Computed values

Q: What does DFT-PBEsol give for LaW$_4$O$_{12}$ (space group #229)?
A: The volumetric mass density is 7.76 g/cm³, the energy above the convex hull of competing phases is -24 meV/atom and the DOS at the Fermi level is 0.20 per eV per atom.

Task: estimate the r²SCAN+rVV10 result for $\mathrm{H_{i}}$ in La$_4$BiTe$_3$ (space group #139).
Answer: H–host binding energy for a single guest atom 0.01 eV, relaxation volume of one H interstitial 1.2 Å3 and ΔM$_{tot}$ of the cell on adding one H atom 0.00 Bohr magnetons

Q: What does r²SCAN+rVV10 give for BaCe(CO$_3$)$_2$F (space group #166)?
A: The calculated band gap is 0.98 eV.

Task: estimate the DFT-PBEsol result for ScHf$_2$N$_3$ (space group #164).
Answer: surface energy for the energetically favored orientation and termination 1.65 J/m^2 and electron work function for the energetically most favorable surface orientation and termination 2.21 eV

Q: What does r²SCAN+rVV10 give for silicon diselenide (SiSe$_2$) (space group #14)?
A: The magnetization M is 0.00 μ_B/atom.

Q: What does DFT (r2SCAN) give for Ga$_{10}$Ge$_2$O$_{19}$ (space group #1)?
A: The shear modulus G is 49 GPa and the modulus of elasticity in tension is 127 GPa.

Task: estimate the DFT (r2SCAN) result for a (110)-oriented MoSi surface (space group #129).
Answer: surface energy 2.21 J/m^2

Q: What does DFT (r2SCAN) give for a (310)-oriented ZrTi$_4$N surface (space group #15)?
A: The surface energy is 2.24 J/m^2.

Task: estimate the DFT (r2SCAN) result for Pd$_3$Tl$_2$Se$_2$ (space group #166).
Answer: enthalpy of formation -0.40 eV/atom

In the lab, Ca2SiO4 (P21/c) shows a bulk modulus of 103 GPa (powder).
Task: estimate the DFT (r2SCAN) result for gamma-dicalcium silicate.
Answer: B$_0$ 99 GPa

Q: What does r²SCAN+rVV10 give for La4Pt3Te (space group Cmcm)?
A: The enthalpy of formation is -1.33 eV/atom.

Q: What does RPA, on RPBE's structures give for a (100)-oriented δ-titanium nitride surface?
A: The ΔE$_{ads}$ of CO at the RPA level is -0.41 eV.

Q: What does DFT (r2SCAN) give for Zr$_3$Se (space group #86)?
A: The elongation of the equilibrium morphology is 1, the flatness of the equilibrium crystal shape is 1.04, the Wulff area fraction of the main facet family is 27 %, the average surface energy of the equilibrium crystal shape is 1.49 J/m^2, the formation energy of a 5-nanometer particle is -0.549 eV/atom and the equilibrium morphology sphericity is 0.96.

Q: What does r²SCAN+rVV10, without spin-orbit coupling, averaged at 300 K, over all directions give for CsLaCdS$_3$ (space group #63)?
A: The average effective mass of holes is 2.95 m_0.

Task: estimate the HSE06+D3 result for Ge$_2$As$_2$Te$_5$ (space group #164).
Answer: enthalpy of formation -0.03 eV/atom

Task: estimate the the study of a defect (r²SCAN, against HSE06's band edges) result for $\mathrm{H_{i}}$ in Li$_2$BeCl$_4$ (space group #62).
Answer: E$_{form}$ (mid-gap Fermi level, growth conditions favoring the defect) 2.18 eV

Task: estimate the r²SCAN+rVV10 result for YCoO3 (space group Pnma).
Answer: enthalpy of formation -2.68 eV/atom

Q: What does hybrid DFT (HSE06) give for BaSn(AsO$_4$)$_2$ (space group #12)?
A: The calculated band gap is 4.87 eV.

Task: estimate the r²SCAN+rVV10 result for Ag$_2$BeSnTe$_4$ (space group #82).
Answer: B$_0$ 49 GPa

Q: What does DFT (r2SCAN) give for NaLiCdO$_2$ (space group #12)?
A: The enthalpy of formation is -1.49 eV/atom.

Q: What does DFT (r2SCAN) give for Ni$_5$InAl$_4$ (space group #123)?
A: The B$_0$ is 166 GPa.

Q: What does DFT (r2SCAN) give for CuAl2-type Zr$_2$Fe?
A: The volumetric mass density is 6.94 g/cm³, the energy above the convex hull of competing phases is 112 meV/atom, the energy of cohesion is 5.34 eV/atom and the DOS at the Fermi level is 1.25 per eV per atom.

Q: What does DFT (r2SCAN) give for SnSiO$_4$ (space group #63)?
A: The magnetization M is 0.00 μ_B/atom.

Task: estimate the DFT (r2SCAN) result for Y$_3$GaTe$_2$ (space group #71).
Answer: volumetric mass density 5.76 g/cm³, energy above the convex hull of competing phases 19 meV/atom, energy of cohesion 4.61 eV/atom and DOS at the Fermi level 0.26 per eV per atom

Q: What does r²SCAN+rVV10 give for the (101) surface of SrSi2B2O8 (space group P-1)?
A: The E$_{vac}$ − E$_{VBM}$ is 7.65 eV.

Q: What does DFT (r2SCAN) give for Ti2CH (space group R-3m)?
A: The B$_0$ is 171 GPa.

Task: estimate the DFT (r2SCAN) result for a (100)-oriented Ag$_{16}$Cd$_8$GeSi$_7$S$_{32}$ surface (space group #8).
Answer: surface energy 0.23 J/m^2

As measured, BiBr3 (P21/c) has a formation enthalpy of -276 kJ/mol (at 298 K).
Q: What does DFT (r2SCAN) give for BiBr3 (space group Pnma) (no spin)?
A: The enthalpy of formation is -0.78 eV/atom.

Task: estimate the HSE06 with spin-orbit coupling where it matters, at 300 K result for Ca$_3$Zn$_2$P$_4$ (space group #12).
Answer: valence-band DOS effective mass m$_d$* from HSE06 0.45 m_0

Task: estimate the the study of a defect (r²SCAN, against HSE06's band edges) result for $\mathrm{S_{i}}$ in SnSi$_2$O$_6$ (space group #15).
Answer: E$_{form}$ (mid-gap Fermi level, growth conditions favoring the defect) 3.94 eV and energy to form the interstitial from its elemental reservoir at a mid-gap Fermi level 3.94 eV

Task: estimate the r²SCAN+rVV10 result for Rb$_2$PdSe$_2$ (space group #71).
Answer: magnetization M 0.00 μ_B/atom

Q: What does DFT (r2SCAN) give for Ca$_2$Ac (space group #164)?
A: The calculated band gap is 0.00 eV.